With PBEsol+U+SOC, we obtain for alpha-H₂O₄U a direction-averaged hole mass mh (harmonic mean) of 1.301 m₀.
With LDA, we obtain for Ni₂Sc₃Zn (No. 123) a calculated band-gap energy of 0.00 eV.
With PBEsol, we obtain for Cu₃PdSr₄ (No. 25) an enthalpy of formation of -0.17 eV atom⁻¹.
Calculations on Ba2YNbO6 (Fm-3m) with GW (G0W0@PBEsol) yield a calculated min. direct gap of 4.525 eV. In experiments on Ba2YNbO6 (Fm-3m), the band gap is 3.8 eV (powder, diffuse reflectance).
With MACE-MPA-0 (machine-learned potential), we obtain for Al₆CoCu₃Ni₂ (No. 6) a volume of 12.4 Å³ per atom.
With PET-OMAD-S (machine-learned potential), we obtain for ordered Na₀.₇₅Li₀.₂₅GaC (No. 187) a min. optical phonon freq. at Γ (imag. as negative) of -92.65 cm⁻¹.
Calculations on C49 Si₂Zr with r2SCAN yield an elastic Debye temperature θD of 581.3 K. In experiments on Si2Zr (Cmcm), the Debye temperature is 678 K.
Calculations on Pt4GeSe5 (R-3m) with r2SCAN yield a theoretical density of 11.15 g/cm³, an average nearest-neighbour interatomic distance of 2.628 Å, an a of 3.770 Å, a unit-cell parameter c of 45.31 Å and a mean distance between the selenium site and the 6 closest atoms of 2.650 Å.
Calculations on ordered Ga₀.₈Al₀.₂P₀.₄As₀.₆ (No. 44) with PET-MAD-S 1.6 (machine-learned potential) yield a volume of 21.8 Å³ per atom.
Calculations on Hf₂Mn₂Zn (No. 71) with LAK (remark: doubtful: it includes the strain energy of another functional's geometry) yield an enthalpy of formation of 0.37 eV atom⁻¹.
Calculations on C₄H₄O₂ (No. 2) (external pressure of 4 GPa) with rVV10 yield a volume of 8.2 Å³ per atom. Measurements on C4H4O2 (P-1) at ambient pressure find a volume of 10.66 Å³/atom (190 K, diffraction).
With SevenNet-0 (machine-learned potential), we obtain for Co₅Fe₂ (No. 12) a compression modulus of 169 GPa.